First-principles data

According to rev-vdW-DF2, B$_{6}$N$_{5}$P (P$\bar{6}$2m) (4.5 GPa) has a calculated band gap E$_{g}$ of 0.6 eV. According to rev-vdW-DF2, MoReS$_{4}$ (P$\bar{6}$m2) has a density of states within about 0.2 eV of the Fermi energy of 0.570 states/eV per atom, a near-E$_{F}$ spin polarization of 11.63 % and a maximum local spin moment of 0.314 μB. At the RPBE level, Li$_{2}$AuPtCd$_{4}$ (R3m) (remark: doubtful: it includes the strain energy of another functional's geometry) shows an E$_{form}$ of -0.3 eV/atom. According to PBE+D3(BJ), GaAl$_{3}$As$_{3}$Sb (Ima2) has a calculated band gap E$_{g}$ of 0.5 eV. Experimentally, TaFeSi (Pnma) has a = 6.158, b = 3.712, c = 7.086 Å (powder diffraction, on the paper's own axes). At the DFT-PBE level, TaFeSi (Pnma) shows a unit-cell edge length a of 6.182 Å, a length of lattice vector b of 3.741 Å and a lattice parameter c of 6.964 Å. At the DFT-PBEsol level, Hf$_{2}$ZrTiN$_{4}$ (P2/m) ((100) plane strained biaxially by +2%) shows a longest Zr bond length in the first coordination shell of 2.270 Å and an ε$_{zz}$ (z normal to the (100) plane) of -1.570 %. According to DFT-PBEsol, Zn2SSe (R-3m) (remark: without LO-TO splitting) has a maximum zone-center phonon frequency (no LO-TO splitting) of 236 cm-1. According to mBJ, HfSi$_{2}$GeO$_{8}$ (P$\bar{1}$) has a calculated direct band gap of 4.647 eV. According to GFN1-xTB (tight binding), TiMoS$_{3}$ (P2$_{1}$/m) (remark: doubtful: it relaxed to a cell whose proportions differ from the given one's by over 8%) has a volume per atom of 18 Å³ per atom. According to DFT-PBE, VNbO4 (I41md) (spins ferromagnetic) (remark: doubtful: it includes the strain energy of another functional's geometry) has an E$_{form}$ of -2.5 eV/atom. According to PW91, a 2D form of GeBi$_{2}$Te$_{4}$ (uniaxial strain ε$_{xx}$ = +1%, x ∥ shortest lattice vector) has an electron effective mass of 0.12 m₀. At the rev-vdW-DF2 level, TaNbN$_{2}$ (P$\bar{6}$m2) shows a calculated band gap E$_{g}$ of 0.0 eV.